Calculated properties

β-GaS (P63/mmc); r²SCAN0; lattice constant a: 3.582 Å; lattice constant c: 16.121 Å [experiment: a = 3.57, c = 15.4 Å (hexagonal)]
B2 cobalt aluminide; vdW-DF-cx; elastic constant C33: 322 GPa; elastic constant C44: 150 GPa; elastic constant C66: 150 GPa
half-Heusler niobium iron antimonide; HSE06+D3; calculated band gap: 1.3 eV [experiment: band gap = 0.41 eV (room-temperature FTIR reflectance)]
PrFe4P12 (Im-3); DFT (r2SCAN); bulk modulus: 165 GPa
Sr4V2O4(Se2O5)(SeO3)4 (Fdd2); HSE06+D3; calculated least direct gap: 4.20 eV [experiment: band gap = 2.66 eV (powder, UV-vis diffuse reflectance)]
Tl2Hg3Te4 (C2/c); DFT-PBE; formation energy: -0.2 eV per atom
CuP2 (P21/c), on the r2SCAN structure; B3LYP; calculated band gap: 2.0 eV [experiment: band gap = 1.51 eV (optical absorption edge at room temperature)]
melilite-type dicalcium magnesium disilicate; vdW-DF2; elastic constant C33: 154 GPa; elastic constant C44: 24.2 GPa; elastic constant C66: 60.4 GPa [experiment: C33 = 151 GPa (295 K, piezoelectric resonance), C44 = 30 GPa (295 K, piezoelectric resonance), C66 = 54 GPa (295 K, piezoelectric resonance)]